DFT-PBEsol run on Lu2TaNbO8 in P2, neutral Ta-on-Lu antisite (site 1 of 2), 24-atom cell finished: calculated widest gap near the Fermi level = 3.246 eV, calculated gap between filled and empty levels = 0.000 eV
DFT-PBEsol run on orthorhombic Sn₂GeSi₂ in Imm2 finished: formation energy = 0.1 eV/atom
DFT-PBEsol run on InGaAs2 in Cm finished: calculated gap between filled and empty levels = 0.000 eV
DFT-PBEsol run on hexagonal Y₄As₂S₃ in P6̄m2, zirconium replacing yttrium (Zr_Y) (6-fold site), 1 out of 12 finished: substitution energy = 1.2 eV
DFT-PBE run on tetragonal Sr₂HfTiO₆ in I4/m finished: hole mass (harmonic mean over directions) = 1.909 m_e
HSE06@PBE run on YAl3N4 in C2/m, (100) surface, 9.9 Å film finished: calculated band gap = 2.3 eV
PET-MAD-S 1.6 (machine-learned potential) run on HfPtSi2 in Pmc21 finished: lowest optical phonon at the zone centre (negative if imaginary) = 49.17 cm⁻¹
rSCAN run on monoclinic Ta₃Nb₂VAsP₅ in Cm finished: calculated band gap = 0.0 eV
GFN1-xTB (tight binding) run on trigonal SnSi₃ in P3m1 finished: volume = 24 Å³/atom
r²SCAN+D3(BJ)-ATM run on TaW2Si6 in C2/m, Sc substituting for Ta, 1 in 5 finished: substitution energy = 0.8 eV
HSEsol run on trigonal SnPb₂Si₃Ge₆(101̄0) surface in P31m, 18.7 Å thick film finished: work function = 4.2 eV
DFT-PBEsol run on rhombohedral V₂CSi(112̄0) surface in R3̄m, 8.6 Å thick film finished: surface energy = 2.6 J/m2
DFT (LDA) run on H2CdO2, neutral O vacancy in a sheet, 35-atom cell, from the pure elements (remark: doubtful: it includes the strain energy of another functional's geometry) finished: formation energy = 3.5 eV
r²SCAN+rVV10 run on orthorhombic CuBiSCl₂ in Cmcm, neutral sulfur-site vacancy (V_S), 30-atom host supercell, chemical potentials taken from the elemental phases (remark: doubtful: it includes the strain energy of another functional's geometry) finished: formation energy = 2.9 eV
DFT-PBE run on monoclinic WCrSi₄(100) surface in C2/m, 11.5 Å thick film (remark: doubtful) finished: density of states within about 0.2 eV of the Fermi level = 0.522 states/eV per atom
optB88-vdW run on orthorhombic TaWN₂(100) surface in Imm2, 4.3 Å thick film (remark: doubtful: it includes the strain energy of another functional's geometry) finished: surface energy = 2.9 J/m2
PBEsol+D3(BJ) run on rhombohedral BiSbTe₃ in R3m, 2D sheet, 3-layer slab finished: cleavage energy = 0.8 J/m2
DFT-PBE run on δ′-Ti₂N(110) surface, 7.3 Å thick film finished: density of states within about 0.2 eV of the Fermi level = 0.874 states/eV per atom
DFT-PBE run on TiZrO4 in Pc finished: mean distance from Ti to its 7 nearest neighbours = 2.149 Å
DFT-r2SCAN run on monoclinic In₃Ga₃Sb₂As₄(010) surface in Cm, 19.2 Å thick film finished: surface energy = 0.6 J/m2
DFT-PBEsol run on trigonal GeSi₃C₃Sn in P3m1, indium replacing silicon (In_Si) (next to 3 C), 1 out of 12 finished: density of states within about 0.4 eV of the Fermi level = 0.091 states/eV per atom
DFT-r2SCAN run on Zr2N2S in P63/mmc, As substituting for S, 12.5% As (remark: doubtful) finished: net spin moment of the cell = 0.438 μB, largest spin moment on one atom = 0.143 μB
DFT-r2SCAN run on rhombohedral TiNbC₂ in R3̄m, boron replacing carbon (B_C), 1 out of 14 finished: substitution energy = 0.6 eV
DFT-PBE run on triclinic ScInGa₂Al₄O₁₂ in P1 (remark: doubtful: it includes the strain energy of another functional's geometry) finished: formation energy = -2.6 eV/atom
DFT-PBEsol run on orthorhombic MgZnSiS₄ in Imma (remark: doubtful) finished: mean electronic relative permittivity = 6.914, long-wavelength refractive index (mean over directions) = 2.629
PET-MAD-S 1.6 (machine-learned potential) run on cubic MoC(110) surface in F4̄3m, 4.9 Å thick film finished: surface energy = 1.6 J/m2
r²SCAN+rVV10 run on monoclinic TaReS₄ in Pm finished: calculated band gap = 0.7 eV
DFT-HSE06 run on tetragonal zircon BiVO₄(110) surface in I4₁/amd, 10.5 Å thick film finished: ionization energy = 8.7 eV
DFT (LDA) run on trigonal SnGe₂S₃Se₃ in P31m, 2D sheet, 1-layer (remark: doubtful) finished: ionization energy = 6.0 eV
DFT-HSE06 run on tetragonal Al₂SbP in P4̄m2 (remark: doubtful: it includes the strain energy of another functional's geometry) finished: energy of mixing from AlSb and AlP in the F-43m structure = 75.03 meV/atom
DFT-PBE run on HfCo, slab cut parallel to the (110) plane, ≈9-Å-thick layer finished: calculated band gap = 0.0 eV
MACE-MPA-0 (machine-learned potential) run on monoclinic ZrO₂ in C2/m finished: volume = 15 Å³/atom; vs experiment: ZrO2 (P21/c): volume 11.73 Å³/atom (298 K, diffraction)